| Crystal | Space group | Case | experiment | Theory | Result |
|---|---|---|---|---|---|
| Ru$_3$PdGa$_4$ | Pmmm | compare: elements | - | BEEF-vdW | BEEF-vdW formation energy -0.388 eV per atom; BEEF-vdW ensemble standard deviation of the formation energy 0.114 eV per atom |
| CaFeO(AsO$_4$) | P2$_1$2$_1$2$_1$ | - | - | r2SCAN+U | modulus of rigidity (G) 47 GPa; modulus of elasticity in tension 119 GPa |
| YFe2Si2 | I4/mmm | (116) surface | - | r2SCAN | surface energy per unit area 1.81 J m⁻² |
| Zr2CN | R-3m | - | - | r2SCAN | E$_{form}$ -1.53 eV per atom |
| Cu3PSe4 | Pmn21 | (110) surface | - | r2SCAN | ionization energy 4.82 eV |
| La$_2$Mn$_2$O$_3$Se$_2$ | I4/mmm | - | - | r2SCAN | bulk modulus B$_0$ 83 GPa |
| jacobsite (manganese ferrite) | - | - | - | derived from the RPA on the spins' coupling (on r2SCAN+U's orbitals) | energy gain of the best antiparallel spin arrangement over parallel alignment in the random phase approximation 161 meV per magnetic atom |
| Cd$_2$ZnS$_3$ | Cmc2$_1$ | - | - | HSE06 | theoretical smallest valence-to-conduction band separation at the same k-point 2.50 eV; bandgap calculated with spin–orbit coupling (SOC) 2.48 eV |
| HfMnP | Pnma | double counting: fixed, bands: pbesol, kelvin: 300 | - | PBEsol+DMFT at 300 K with a fixed double counting, paramagnetic | gap in the paramagnetic DMFT spectral function 0.0 eV; largest screened local moment along one axis from paramagnetic DMFT 1.68 Bohr magnetons; maximum DMFT instantaneous local moment √⟨m_z²⟩ 2.50 Bohr magnetons |
| Mg$_{16}$Al$_{13}$ | I$\bar{4}$3m | - | - | r2SCAN | V/N 19.5 A^3/atom |
| AgCuGa$_2$Se$_4$ | I$\bar{4}$ | - | - | derived from DFT (r2SCAN) | starting DFT (r2SCAN) gap for G0W0 0.57 eV |
| moncheite (platinum ditelluride) | - | - | formation enthalpy = -81 kJ/mol, or -0.28 eV/atom (powder, 298.15 K, calorimetry) | r2SCAN+rVV10 | E$_{form}$ -0.43 eV per atom |
| Zn$_5$Se$_4$S | R3m | - | ZnS0.2Se0.8 (P63mc): band gap = 2.84 eV (nanostructure, UV-vis absorption edge) | HSE06 | theoretical smallest valence-to-conduction band separation at the same k-point 2.37 eV; bandgap calculated with spin–orbit coupling (SOC) 2.23 eV; calculated density 4.97 g/cm³; formation energy ΔE$_{cp}$ relative to the most competing phases 8 meV atom⁻¹ |
| Sr$_2$AgPb$_2$FeO$_6$ | Pnc2 | - | - | r2SCAN+U | modulus of rigidity (G) 34 GPa; modulus of elasticity in tension 88 GPa |
| SrCaMgSi2O7 | P21 | - | - | r2SCAN | bulk modulus B$_0$ 93 GPa |
| MgHgSi$_2$P$_4$ | I$\bar{4}$ | - | - | HSE06, with r2SCAN's spin-orbit correction | theoretical band gap E$_g$ in the photovoltaic cell 2.19 eV |